Calculated properties

cotunnite-type CaH2 (Pnma), -0.8% biaxial strain in the (010) plane | PET-OMat-S (machine-learned potential) | volume 11.7 Å³/atom; vs measured: unstrained CaH2 (Pnma): volume 12.25 Å³/atom (150 K, diffraction)
Ru₂RhNiAl₄ (R-3m, rhombohedral), uniaxial strain ε = -1% along [0001] | DFT (PBE) | volume 13.1 Å³/atom
Zn₂AsI (R3m, rhombohedral), under biaxial strain of +1% in the (0001) plane | PET-OMat-S (machine-learned potential) (remark: doubtful: it relaxed to a cell whose proportions differ from the given one's by over 8%) | volume 31.2 Å³/atom
Li₂CdMn₃O₈ (R-3m, rhombohedral), under biaxial strain of -3% in the (11-20) plane | DFT (PBE) | volume 11.0 Å³/atom